Calculated properties

Sr3Ni4Cu2P6 (strontium nickel copper phosphide) in Immm, No. 71 by r²SCAN -> mean atomic volume 17 Å3/atom
Ti2SnO6 (titanium tin oxide) in Pnnm, No. 58, (010)-oriented surface by r²SCAN -> surface energy γ 1.1 J m-2
Ta-Fe-Be compound Ta2Fe3Be in R-3m, No. 166 by r²SCAN -> formation energy from the elements -0.2 eV per atom
Ca-La-In compound Ca3LaIn4 in R-3m, No. 166 by linear response in PBEsol -> electron-phonon interaction constant λ 0.51
AgPtF6 in P-1 by HSE06 -> calculated band gap E_g 1.7 eV
InSiTe3 in R-3, No. 148, temperature: 300 by Boltzmann equation in r2SCAN+rVV10 -> κ_l,avg (300 K, phonon BTE, r2SCAN) 1.86 W m⁻¹ K⁻¹, r2SCAN BTE phonon thermal conductivity κ_ph in the direction of poorest heat conduction at 300 K 0.84 W m⁻¹ K⁻¹, anisotropy factor κ_lat(max)/κ_lat(min) at T = 300 K from the BTE with the r2SCAN meta-GGA 2.82, r2SCAN BTE mode-averaged phonon linewidth normalized by frequency at 300 K 2.21 %, ratio of coherence conductivity κ_c to total lattice thermal conductivity κ_L at 300 K (BTE with the r2SCAN functional) 5.65 % [expt.: InSiTe3 (P-3): thermal conductivity 0.75 W/(m K) (polycrystal, 95% dense, 295 K, laser flash)]
NiAs-type PtSn(10-10) surface by r²SCAN -> surface energy γ 1.0 J m-2
Mn5Ga2Si (manganese gallium silicide) in I4/mmm, No. 139, (116)-oriented surface by r²SCAN -> work function φ 4.4 eV